- NbNi3 (No. 194): mBEEF volume 11.9 Å³ per atom [experimental value: NbNi3 (Pmmn): volume = 12.32 Å³/atom (diffraction)]
- Nb2Ni (No. 129): HSE06 volume 15.4 Å³ per atom
- MnGe (P213): PBEsol volume 12.8 Å³ per atom
- SrThCl6 (No. 148): PET-OMat-S+D3(BJ) (machine-learned potential) volume 31.3 Å³ per atom
- Ti2ZrMoC4 (No. 160): PBEsol volume 10.6 Å³ per atom
- BaAs3 (No. 14): r2SCAN volume 29.2 Å³ per atom
- Be6NiZn (No. 166): PBEsol volume 8.8 Å³ per atom
- Ca2HFBr2 (No. 115): optB88-vdW volume 19.8 Å³ per atom
- ordered Hf0.75Zr0.25S2 (No. 166): r²SCAN+D3(BJ) volume 22.8 Å³ per atom
- NdTe2 (P4/nmm): PBEsol volume 29.3 Å³ per atom [experimental value: volume = 29.30 Å³/atom (diffraction)]
- Mn2Cu2N (P4/mmm): PBEsol volume 11.1 Å³ per atom
- Ir2Co3 (No. 139): r2SCAN (remark: doubtful) volume 12.3 Å³ per atom
- K2LaBiSe4 (No. 10): r2SCAN volume 31.5 Å³ per atom
- Al2CoCu2 (No. 69): PBEsol volume 11.8 Å³ per atom
- YAgOSe (R-3m): PBEsol volume 18.1 Å³ per atom
- NaCl-type calcium selenide: r2SCAN volume 26.3 Å³ per atom
- VMoRu6 (No. 38): r2SCAN volume 13.7 Å³ per atom
- ordered Cd0.8Zn0.2S0.8Se0.2 (No. 160): PET-MAD-S 1.6 (machine-learned potential) volume 24.8 Å³ per atom
- RbSr2BiO5 (No. 71): PBEsol volume 17.0 Å³ per atom
- UPt (R-3m): LDA volume 17.6 Å³ per atom [experimental value: UPt (Cmcm): volume = 21.93 Å³/atom (diffraction)]
- ordered In0.5Al0.5P0.5Sb0.5 (No. 156): PBEsol volume 27.2 Å³ per atom
- ordered BaRuAs0.5P0.5 (No. 74): PET-OMat-S (machine-learned potential) volume 28.8 Å³ per atom
- Cu2SnTe2S (No. 9): PBEsol volume 24.8 Å³ per atom
- ordered In0.2Ga0.8P0.2Sb0.8 (No. 160): PET-OMat-S (machine-learned potential) volume 29.4 Å³ per atom